[rev-vdW-DF2] TiCr3Te8 in R-3m, sheet, 1 layer: formation energy = -0.18 eV/atom
[r2SCAN meta-GGA] CsNa₃La₂Ru₂O₁₂ in P4̄m2: formation energy = -1.80 eV/atom
[DFT (PBEsol)] Pd₃Pt₃Ge₈ (palladium platinum germanide) in P2/m: formation energy = -0.37 eV/atom
[HSE06 hybrid DFT] MgAgCl₃ (magnesium silver chloride) in P2₁/m (remark: doubtful: it includes the strain energy of another functional's geometry): formation energy = -1.43 eV/atom
[HSE06 hybrid DFT] CdSbO₂Cl in P2₁/m: formation energy = -1.27 eV/atom
[BLYP] CaLa₂Te₃ (calcium lanthanum telluride) in P3̄m1 (remark: doubtful: it includes the strain energy of another functional's geometry): formation energy = -1.62 eV/atom
[rSCAN] Zr₂Pt₂SiGe in Pmn2₁ (remark: doubtful: it includes the strain energy of another functional's geometry): formation energy = -1.14 eV/atom
[r2SCAN meta-GGA] Mg₅Pt₆In intermetallic in Immm: formation energy = -0.88 eV/atom
[PET-OMat-S (machine-learned potential)] BaCu₂Si (barium copper silicide) in Pmmn: formation energy = -0.24 eV/atom
[HSE06 hybrid DFT] ZrV₆MnFe intermetallic in Cm (remark: doubtful: it includes the strain energy of another functional's geometry): formation energy = 0.23 eV/atom
[r2SCAN meta-GGA] CrW₅Pt₂ intermetallic in P4̄m2 (remark: doubtful: it includes the strain energy of another functional's geometry): formation energy = 0.06 eV/atom
[HSE06 hybrid DFT] Pd3Se2 in R32 (remark: doubtful: it includes the strain energy of another functional's geometry): formation energy = -0.40 eV/atom
[r2SCAN meta-GGA] Bi₂P₂TeS in Pmn2₁ (remark: doubtful: it includes the strain energy of another functional's geometry): formation energy = 0.01 eV/atom
[r2SCAN+D4] In₃AlP₄ (indium aluminum phosphide) in R3̄m: formation energy = -0.17 eV/atom
[MACE-MPA-0+D3(BJ) (machine-learned potential)] TaCl₃Br in C2/m: formation energy = -1.45 eV/atom
[TM] ScPtIn2 in I4/mmm (remark: doubtful: it includes the strain energy of another functional's geometry): formation energy = -0.62 eV/atom
[r2SCAN meta-GGA] elpasolite K₂NaCrF₆: formation energy = -3.17 eV/atom
[r2SCAN+D3(BJ)-ATM+SOC] ZrTe2 in R-3m (remark: doubtful: it includes the strain energy of another functional's geometry): formation energy = -1.05 eV/atom; vs experiment: ZrTe2 (P-3m1): formation enthalpy = -294.1 kJ/mol (powder, 298.15 K, fluorine combustion calorimetry)
[LAK] TaTi₄Pt₃ intermetallic in Cmmm (remark: doubtful: it includes the strain energy of another functional's geometry): formation energy = -0.69 eV/atom
[r2SCAN meta-GGA] Ba2TiSe4 in I4/mmm: formation energy = -1.91 eV/atom
[TPSS] Pt₄BiSb₃As₄ in R3 (remark: doubtful: it includes the strain energy of another functional's geometry): formation energy = -0.40 eV/atom
[PET-OMat-S (machine-learned potential)] Zn2Cd2S3Se in Pmm2: formation energy = -0.70 eV/atom
[DFT (PBEsol)] WCr₄ intermetallic in I4/m: formation energy = 0.06 eV/atom
[HSE06 hybrid DFT] In₅AlP₆ (indium aluminum phosphide) in R3: formation energy = -0.38 eV/atom
[BEEF-vdW] Mn2CoAl in P4mm (remark: doubtful: it includes the strain energy of another functional's geometry): formation energy = -0.12 eV/atom
[DFT (PBEsol)] MnNi₂ intermetallic in I4₁/amd: formation energy = -0.04 eV/atom
[vdW-DF2] Hg₅S₃Se₂ in C2 (remark: doubtful: it includes the strain energy of another functional's geometry): formation energy = 0.06 eV/atom
[HSE06 hybrid DFT] Hg4PoTe3 in Pm-3m: formation energy = -0.04 eV/atom
[HSE06 hybrid DFT] Ta₅W₄Cu intermetallic in P4/mmm (remark: doubtful: it includes the strain energy of another functional's geometry): formation energy = -0.02 eV/atom
[r2SCAN+D3(BJ)] HfZrS3Se in C2/m: formation energy = -1.80 eV/atom
[HSE06 hybrid DFT] post-perovskite magnesium metagermanate: formation energy = -2.11 eV/atom; vs experiment: MgGeO3 (phase not stated): formation enthalpy = -1208.3 kJ/mol (298 K)
[SevenNet-0 (machine-learned potential)] Y₂RhSn intermetallic in P2₁/m (remark: doubtful: it relaxed to a cell whose proportions differ from the given one's by over 8%): formation energy = -0.80 eV/atom